the (11-20) Ru$_{2}$CoNi$_{3}$ surface (P3m1, no. 156) (film thickness 3.9 Å) was studied in r2SCAN, where its magnetic moment per atom equals 0.87 μ_B/atom.
Within r2SCAN, the (001) ScRhAs surface (Pnma, no. 62) (film thickness 3.7 Å) is found to have a surface energy σ of 1.54 J/m².
Within EAM (force field), Ti$_{2}$MoAl$_{3}$ (Cmmm, no. 65) is found to have a softest optical mode frequency at q = 0 (negative if unstable) of 121.3 cm^-1.
Within HSE06, the (100) surface of Nb6MoCr (I4/mmm) (6.8 Å film) is found to have a theoretical E$_{g}$ of 0.00 eV.
The point defect $\mathrm{Lu_{Sr}}$ in SrSiO$_{3}$ (strontium metasilicate) (Pm-3m, no. 221) (sublattice concentration 1/8) was studied in AM05, where its theoretical largest gap near E$_{F}$ equals 2.952 eV and its theoretical occupied-unoccupied gap equals 0.000 eV.
Within HSE06+D3(BJ), the point defect $\mathrm{Zr_{Re}}$ (q = 0) in ZrReSe$_{4}$ (P-1, no. 2) (relative to the pure elements, supercell of 36 atoms) (remark: doubtful: it includes the strain energy of another functional's geometry) is found to have an energy of formation of -3.77 eV.
Within HSE06, the (110) WRu$_{3}$CoSi$_{5}$ surface (P4mm, no. 99) (film thickness 8.2 Å) is found to have a density of electronic states g(E) within roughly 0.2 eV on either side of the Fermi level of 0.334 states/eV per atom.
Within LDA, the (11-20) surface plane of ZnO (zinc(II) oxide) (R3m, no. 160) (film thickness 6.4 Å) is found to have an ionization potential of 5.98 eV. Experiment gives ZnO (P63mc) an ionisation energy of 7.92 eV.
Within HSE06, the (100) HfNb$_{2}$Ga$_{2}$ surface (P4/mbm, no. 127) (film thickness 7.0 Å) (remark: doubtful: it includes the strain energy of another functional's geometry) is found to have a surface energy σ of 2.68 J/m².
Ca3MgIn4 (P4/mmm) was studied in PBEsol, where its softest optical mode frequency at q = 0 (negative if unstable) equals 51.08 cm^-1.
The point defect $\mathrm{Pb_{In}}$ in InSn$_{3}$ (I4/mmm, no. 139) (sublattice concentration 1/8) was studied in HSE06 (remark: doubtful), where its density of electronic states g(E) within roughly 0.4 eV on either side of the Fermi level equals 0.422 states/eV per atom.
The point defect $\mathrm{Fr_{i}}$ (q = 0) in FrSnBr$_{3}$ (Pm-3m, no. 221) (relative to the pure elements, supercell of 35 atoms) was studied in r2SCAN (remark: doubtful), where its energy of formation equals 0.09 eV.
cubic hafnium(IV) nitride was studied in DD-RSH-CAM, where its theoretical largest gap near E$_{F}$ equals 1.874 eV and its theoretical occupied-unoccupied gap equals 1.874 eV. In experiments on it, the band gap is 2.05 eV (soft X-ray absorption and emission spectroscopy).
Within HSE06, the (100) Ta$_{4}$AlSi surface (I422, no. 97) (film thickness 9.3 Å) is found to have a work function φ of 3.66 eV.
The (010) surface plane of Sc$_{2}$Se$_{3}$ (scandium(III) selenide) (P2$_{1}$/m, no. 11) (film thickness 7.6 Å) was studied in r2SCAN, where its ionization potential equals 6.13 eV.
Au substituting for Zn (site 2 of 3) in La2Zn4Al3Si (C222) (1 in 12) was studied in AM05, where its density of electronic states g(E) within roughly 0.4 eV on either side of the Fermi level equals 0.305 states/eV per atom.
Within PBEsol, Pd$_{3}$TeS$_{2}$ (R32, no. 155) is found to have a ΔE$_{f}$ of -0.26 eV/atom.
Within WC, the point defect $\mathrm{Se_{Te}}$ (q = 0) (site 1 of 2) in ordered Sc$_{3}$SiTe$_{1.5}$Se$_{0.5}$ (P-1, no. 2) (36-atom simulation cell) is found to have a density of electronic states g(E) within roughly 0.4 eV on either side of the Fermi level of 0.385 states/eV per atom.
Within SCAN+rVV10, a neutral Te vacancy (next to 1 Mo and 2 Zr) in a sheet of ZrMo2Se4Te2 (27-atom cell) (remark: doubtful) is found to have a work function φ of 4.99 eV.
the (101) Zr$_{4}$AuAg surface (P4/mmm, no. 123) (film thickness 12.5 Å) was studied in optB86b-vdW, where its work function φ equals 3.50 eV.
Ni substituting for Co in Fe3CoP4 (Pm) (1 in 4) was studied in r2SCAN (remark: doubtful), where its energy of substitution equals -0.17 eV.
Within optB88-vdW, Ti3Cr5 (Im-3m) (remark: doubtful) is found to have a magnetic moment per atom of 0.28 μ_B/atom.
A neutral C-on-Si antisite (4-fold site) in GeSi4C4Sn (Cm) (30-atom cell, from the pure elements) was studied in rev-vdW-DF2 (remark: doubtful: it includes the strain energy of another functional's geometry), where its energy of formation equals 3.73 eV.
Within r²SCAN+rVV10, TaVO$_{5}$ (Pnma, no. 62) is found to have a theoretical largest gap near E$_{F}$ of 2.558 eV and a theoretical occupied-unoccupied gap of 2.558 eV.
The (010) surface of Sc6Se5S (C2/m) (5.7 Å film) was studied in HSE06, where its theoretical E$_{g}$ equals 0.00 eV.
Within PBEsol, La$_{3}$AuS$_{6}$ (P-1, no. 2) (remark: without LO-TO splitting) is found to have an ω$_{max}$(Γ) of 342 cm^-1.
The point defect $\mathrm{V_{Zn}}$ (q = 0) (site 2 of 6) in ordered Cd$_{0.25}$Zn$_{0.75}$O (Pm, no. 6) (32-atom simulation cell) was studied in HSE06, where its theoretical largest gap near E$_{F}$ equals 1.209 eV, its theoretical occupied-unoccupied gap equals 0.273 eV, its total spin moment per cell equals 2 μB and its max. atomic spin moment m$_{s}$ equals 0.504 μB. In the lab, Cd0.25Zn0.75O (alloy, P63mc) shows a band gap of 2.46 eV (film, near-band-edge luminescence).
Within PBEsol+D3(BJ), the (001) ordered Mg$_{0.5}$Zn$_{0.5}$O surface (I4$_{1}$/amd, no. 141) (film thickness 10.6 Å) is found to have a theoretical E$_{g}$ of 1.41 eV. In experiments on Mg0.5Zn0.5O (alloy), the band gap is 4.5 eV (film).
Ir$_{2}$Co$_{3}$ (I4/mmm, no. 139) was studied in PBEsol, where its density of electronic states g(E) within roughly 0.2 eV on either side of the Fermi level equals 1.134 states/eV per atom, its near-E$_{F}$ spin polarization equals -33.89 %, its G$_{H}$ equals 161.8 GPa, its Hill-averaged Young's modulus equals 406.8 GPa, its elastic stiffness c11 equals 536.6 GPa and its elastic stiffness c12 equals 121.6 GPa.
Ga$_{2}$BP$_{2}$As (I-4m2, no. 119) was studied in PBEsol, where its V/N equals 17.7 Å^3/atom.
Within OFR2, the point defect $\mathrm{V_{In}}$ (q = 0) (10-fold site) in NiIn$_{5}$ (I4/mcm, no. 140) (supercell of 24 atoms, under indium-rich conditions) (remark: doubtful: it includes the strain energy of another functional's geometry) is found to have an energy of formation of 0.57 eV.
The point defect $\mathrm{Y_{Pu}}$ in NaCl-type plutonium monobismuthide (sublattice concentration 1/16) was studied in HSE06, where its density of electronic states g(E) within roughly 0.4 eV on either side of the Fermi level equals 0.347 states/eV per atom, its near-E$_{F}$ spin polarization equals 79.14 %, its total spin moment per cell equals 75.2 μB and its max. atomic spin moment m$_{s}$ equals 5.175 μB.